DFT results

[DFT-PBEsol] WGeSiO6 [P2, no. 3]: calculated lowest direct bandgap = 0.708 eV
[PET-OMat-S+D3(BJ) (machine-learned potential)] rock-salt scandium mononitride: formation energy per atom = -2.1 eV per atom; vs observed: formation enthalpy = -313.8 kJ/mol (298.15 K)
[DFT-PBEsol] Ti3Ir3GeSi2 [P-6, no. 174], (0001)-plane biaxial strain: -1%: mean atomic volume = 14 Å3/atom
[PET-MAD-S 1.6 (machine-learned potential)] Ti3MoSi3Ge [Pm] (remark: without LO-TO splitting): highest-frequency Γ mode without LO–TO splitting = 442 cm-1
[GFN1-xTB (tight binding)] Sn2GeSi7 [Imm2, no. 44]: Θ_D (elastic) = 359.2 K
[DFT-PBEsol] hafnium aluminum carbide (Hf5Al2C3) [R-3m, no. 166]: ρ = 10.53 g/cm^3, nearest-neighbor distance averaged over all atoms = 2.391 angstrom, lattice parameter a = 3.255 angstrom, length of lattice vector c = 50.69 angstrom, mean radius of the first coordination shell around the hafnium site = 2.264 angstrom
[hybrid DFT (HSE06)] barium strontium manganese oxide (BaSrMn2O6) [P-6m2, no. 187], FM: calculated band gap E_g = 2.7 eV
[DFT (r2SCAN)] AgNiIn2 intermetallic [Pmm2, no. 25], under an applied pressure of 16 GPa: mean atomic volume = 16 Å3/atom
[DFT-PBE] Al2PAs [P-4m2, no. 115], (001)-plane biaxial strain: +1.2%: mean atomic volume = 22 Å3/atom
[SCAN] RuNbS4 [P-6m2] (remark: doubtful: it includes the strain energy of another functional's geometry): formation energy per atom = -0.7 eV per atom
[optB88-vdW] strontium zirconium tin oxide (Sr2ZrSnO6) [I4/m, no. 87]: mean atomic volume = 14 Å3/atom
[DFT (LDA)] WZ indium(III) arsenide (remark: without LO-TO splitting): highest-frequency Γ mode without LO–TO splitting = 218 cm-1; vs observed: InAs (P63mc): highest zone-centre phonon = 217.2 cm⁻¹ (nanostructure, 78 K, Raman scattering)
[revPBE+D3] Cd3F2Br2Cl2 [Fmmm], -1% uniaxial strain along [010]: mean atomic volume = 30 Å3/atom
[SevenNet-l3i5 (machine-learned potential)] indium aluminum sulfide (InAlS3) [P63/mmc, no. 194]: Hill-averaged shear modulus G_H = 27.89 GPa, Hill-averaged Young's modulus = 74.93 GPa, elastic stiffness constant C11 = 112.7 GPa, elastic stiffness constant C12 = 80.25 GPa, elastic stiffness constant C13 = 50.47 GPa, elastic stiffness constant C33 = 129.1 GPa
[DFT (LDA)] Re2Se3Te [P3m1, no. 156], at the lattice parameters of W2Se3Te: electronic density of states near the Fermi level (within about 0.4 eV) = 0.833 states/eV per atom, largest local spin magnetic moment μ_spin = 0.001 Bohr magnetons
[DFT-PBE] B2 caesium chloride, (110)-plane biaxial strain: -0.75%: strain energy = 0.450 meV atom⁻¹, average in-plane stress (tensile positive) = -0.206 GPa
[DFT-PBEsol] BaCdAs2O7 [P-1, no. 2]: lattice parameter a = 5.822 angstrom, unit-cell edge length b = 7.325 angstrom, length of lattice vector c = 7.725 angstrom, ρ = 5.292 g/cm^3, nearest-neighbor distance averaged over all atoms = 1.841 angstrom, minimum first-shell distance around As = 1.688 angstrom; vs observed: a = 5.811, b = 7.295, c = 7.72 Å (single crystal, single-crystal X-ray diffraction, on the paper's own axes)
[PBE0@PBE] anatase-type zirconium oxide: calculated lowest direct bandgap = 6.880 eV; vs observed: ZrO2 (monoclinic, P21/c): smallest direct gap = 5.3 eV (electron energy loss spectroscopy)
[PET-MAD-S 1.6 (machine-learned potential)] η2-AlCu [C2/m]: energy relative to the P-1 phase = 0.03 meV atom⁻¹
[PET-OMat-S (machine-learned potential)] Hg2Be3S2Se3 [R3m, no. 160]: incompressibility = 59 GPa
[MACE-MPA-0 (machine-learned potential)] chromium mononitride (CrN) [I4/mmm, no. 139], (001)-plane biaxial strain: +1.2%: mean atomic volume = 9 Å3/atom; vs observed: unstrained CrN (Fm-3m): volume = 8.92 Å³/atom (diffraction)
[HSE06@PBE] cadmium mercury zinc selenide (Cd3HgZn2Se6) [P3m1, no. 156], (0001)-plane biaxial strain: +1.5%: calculated lowest direct bandgap = 0.925 eV
[DFT-PBE] hexagonal perovskite cesium magnesium trichloride, (0001)-plane biaxial strain: -1.5%: lattice parameter a = 7.323 angstrom, length of lattice vector c = 6.276 angstrom, ρ = 3.003 g/cm^3, nearest-neighbor distance averaged over all atoms = 2.747 angstrom, minimum first-shell distance around Cl = 2.517 angstrom, maximum distance from Cl to its first-shell neighbors = 2.517 angstrom; vs observed: unstrained CsMgCl3 (P63/mmc): a = 7.269, c = 6.187 Å; unstrained CsMgCl3 (hexagonal, CsNiCl3 type, P63/mmc): density = 3.07 g/cm³ (single crystal, directly measured density)
[DFT-PBEsol] tin tungsten oxide (SnWO5) [Pm, no. 6], under an applied pressure of 10 GPa: mean atomic volume = 12 Å3/atom
[PBE+U] Y2Zn2MnO7 [P-421m]: largest local spin magnetic moment μ_spin = 2.990 Bohr magnetons
[DFT-PBE] Cd2Hg2S3Se [P3m1], +2% biaxial strain in the (10-10) plane, other dimensions held: calculated band gap E_g = 0.0 eV
[EAM (force field)] Co2PtNi2 intermetallic [R3m, no. 160], +2.4% (0001) biaxial strain, out-of-plane dimension fixed: strain energy = 16.37 meV atom⁻¹, average in-plane stress (tensile positive) = 8.682 GPa
[rigid-ion Morse (force field)] SnSiO4 [Cmmm, no. 65] (remark: without LO-TO splitting): highest-frequency Γ mode without LO–TO splitting = 939 cm-1
[DFT-PBEsol] Mo6RuNi intermetallic [Pm-3, no. 200]: electronic density of states near the Fermi level (within about 0.2 eV) = 1.278 states/eV per atom
[DFT-PBEsol] baddeleyite-type titania [P21/c, no. 14]: mean atomic volume = 10 Å3/atom; vs observed: volume = 8.68 Å³/atom (diffraction)
[DFT-PBE] Sr2Zn5Cd5 intermetallic [P-6m2, no. 187]: formation energy per atom = -0.2 eV per atom
[SevenNet-l3i5 (machine-learned potential)] magnesium metastannate (MgSnO3) [R32, no. 155]: elastic stiffness constant C44 = 69.41 GPa, Poisson's ratio (Voigt–Reuss–Hill average) = 0.287, polycrystalline longitudinal elastic wave velocity v_l = 6.641 km s⁻¹, shear sound speed (polycrystalline) = 3.631 km s⁻¹, Θ_D (elastic) = 530.9 K